Simulation summary

| Compound | Symmetry | Case | Method | Remark | Result | measured |
|---|---|---|---|---|---|---|
| Al3Ga2NP4 | Cm | - | SevenNet-0 (machine-learned potential) | - | lowest zone-centre optic mode frequency (negative when imaginary) 86.76 cm-1 | - |
| AlCsO2 | I4_1/amd | Hg at the Al position (HgAl), -1% (001) epitaxial strain, dopant fraction 1/8 | LDA | doubtful: it includes the strain energy of another functional's geometry | substitution energy 9.60 eV | - |
| Ge3SSeTe | P3m1 | - | r²SCAN | doubtful: it includes the strain energy of another functional's geometry | ΔHf -0.07 eV per atom | - |
| ordered Sn0.1Si0.9 | Cm | neutral Sn on the Si site (SnSi) (site 9 of 9), Si-rich environment, 30 atoms per supercell | LDA | doubtful: it includes the strain energy of another functional's geometry | formation energy -0.56 eV | - |
| CaAu2Cd | - | (110) film, about 7 Å thick, with Mg for the outermost Ca | r²SCAN | doubtful | density of states N(E) averaged over approximately EF ± 0.2 eV 0.341 states/eV per atom | - |
| VScSi2S2 | P4mm | neutral vacancy on the vanadium sublattice (v_{V}), calculated in a cell of 24 atoms | PBE | - | density of states N(E) averaged over approximately EF ± 0.4 eV 0.356 states/eV per atom | - |
| GaInBAs3(11-20) | P3m1 | 7.8 Å thin film | PBEsol | - | specific surface energy 0.35 J/m^2 | - |
| CuAl5O8 | Pmna | - | PBEsol | - | V/N 9.3 A^3/atom | - |
| TaMoS2Se2 | P3m1 | Cl substituting for S (next to 3 Ta), 1 in 8 | vdW-DF-C09 | - | density of states N(E) averaged over approximately EF ± 0.4 eV 0.255 states/eV per atom | - |
| AgLi2P(0001) | P6_3/mmc | 7.7 Å thin film | PW91 | - | specific surface energy 0.44 J/m^2 | - |
| PtIr7 | Cmmm | Ga at the Pt position (GaPt), 1/4 substitution | PBEsol | - | density of states N(E) averaged over approximately EF ± 0.4 eV 0.989 states/eV per atom | - |
| Ni7Zr4Ge6 | Im-3m | - | SevenNet-l3i5 (machine-learned potential) | - | ΔHf -0.69 eV per atom | - |
| RhPb2 | I4/mcm | (101) surface, 8.8 Å film | PBEsol | - | density of states N(E) averaged over approximately EF ± 0.2 eV 0.570 states/eV per atom | - |
| antifluorite Li2S | Fm-3m | (110) surface, 4.0 Å film | BLYP | doubtful: it includes the strain energy of another functional's geometry | specific surface energy 0.39 J/m^2 | - |
| Sn2PbSi | P21/m | - | PBEsol | - | V/N 32.2 A^3/atom | - |
| ZnO(10-10) | - | 8.5 Å thin film | LDA | - | EA 5.22 eV | electron affinity = 4.6 eV ((10-10) face) |